Benchmark for C2H14N2Nd2O16S4 (P21/c)

Volume: calculated: r²SCAN+rVV10 10.16 Å³/atom | expt.: 10.31 Å³/atom (293 K, diffraction)